ordered AlP0.25As0.5Sb0.25 [Cm, #8] was studied in PBE+D3(BJ) (remark: doubtful), where its mean electron mass equals 0.33 m_e.

Within optB86b-vdW, silver gallium telluride [P4/mmm, #123] (at 1 GPa) is found to have a density of states within about 0.2 eV of the Fermi level of 0.466 states/eV per atom and a mean Fermi velocity of 8.048 10⁵ m/s.

WMo3S4Te4 [P3m1] (-0.75% uniaxial strain along [11-20]) was studied in rev-vdW-DF2, where its lattice constant a equals 3.349 Å, its lattice constant c equals 26.63 Å, its density equals 7.163 g/cm³, its mean distance to the nearest neighbour equals 2.555 Å, its shortest distance from S to its first shell of neighbours equals 2.429 Å and its longest distance from S to its first shell of neighbours equals 2.458 Å.

Within r²SCAN, YScAlN3 [Imm2] is found to have an energy of formation of -1.6 eV/atom.

Within GGA-PBE, ZnSnO3 [R3c] (+1% biaxial strain in the (0001) plane) is found to have a volume of 12 Å³/atom.

Within GGA-PBEsol, SrMgO2 [Pnma, #62] is found to have an energy of formation of -2.7 eV/atom.

ordered Ga0.5Al1.5BN3 [P3m1, #156] was studied in GGA-PBE, where its hole mass (harmonic mean over directions) equals 0.785 m_e.

zinc dichloride [Ibam, #72] was studied in HSE, where its calculated smallest direct gap equals 5.642 eV.

Within PBE+D3(BJ), NaInBr4 [P3m1] (-0.5% uniaxial strain along [11-20]) is found to have a mean transverse strain of 0.182 %.

A freestanding sheet of arsenic(III) selenide (constrained to the As2S3 lattice) was studied in GGA-PBEsol, where its ionization energy equals 5.0 eV.

Within GGA-PBEsol, BeZn3S4 [P3m1, #156] is found to have a volume of 18 Å³/atom.

O2-type lithium cobaltate (-2.25% biaxial strain parallel to (0001)) was studied in GGA-PBEsol (remark: without LO-TO splitting), where its top optical phonon equals 653 cm-1. Experimentally, unstrained LiCoO2 (rhombohedral layered, R-3m) has a highest zone-centre phonon of 595 cm⁻¹ (Raman spectroscopy).

ordered GaTe0.5Se0.25S0.25 [P3m1, #156] was studied in PBE+D3(BJ) (remark: doubtful: the gap is so narrow that the bands may be inverted), where its hole mass (harmonic mean over directions) equals 0.225 m_e.

Within HSE, Mg4TiSnO8 [F-43m, #216] ([110], [001] shear strain component = +1.5%) is found to have a calculated band gap of 4.7 eV.

Within LDA, BaMg2P2 [P-3m1, #164] is found to have a mean electron mass of 0.38 m_e.

Within PBE+D3(BJ), Se [P3121] is found to have a bulk modulus of 28 GPa. When it is measured, the bulk modulus is 8.3 GPa (298 K).

Within GGA-PBE, Mn3Ge [Pm-3m] is found to have a net moment of 1.3 μB/atom. Experimentally, Mn3Ge (D0_22, I4/mmm) has a saturation moment per atom of 0.23 μB (298 K, composition Mn3.4Ge).

CsAu3O2 [P-3m1] (on the lattice of CsAg3O2) was studied in GGA-PBE, where its hole mass (harmonic mean over directions) equals 0.466 m_e.

Pb2FeNbO6 [Pmm2, #25] (constrained to the Ba2FeNbO6 lattice) was studied in r²SCAN, where its net moment equals 0.5 μB/atom.

MnGaGe [P4/nmm, #129] (ε_biax = +1% in the (100) plane, all other strains zero) was studied in GGA-PBE, where its net moment equals 0.7 μB/atom. Experiment gives unstrained MnGaGe (P4/nmm) a saturation moment per atom of 0.5533 μB (4.2 K, saturation magnetization).

Within PW91, InGaAlP3 [Imm2, #44] is found to have a hole mass (harmonic mean over directions) of 0.240 m_e.

Within GGA-PBE, silicon dioxide [Imma, #74] is found to have a calculated smallest direct gap of 5.386 eV. Experiment gives SiO2 (P42/mnm) an optical gap of 8.75 eV (single crystal, 290 K, optical absorption threshold).

Within MEAM (force field), PtCu6 [R-3m, #166] is found to have a volume of 13 Å³/atom.

Within PET-MAD-S 1.6 (machine-learned potential), Sn2Ge3Si7 [Cm, #8] (under uniaxial strain of -1.5% in the [001] direction) is found to have an energy relative to the unstrained cell of 2.255 meV/atom and a uniaxial stress, positive in tension of -2.149 GPa.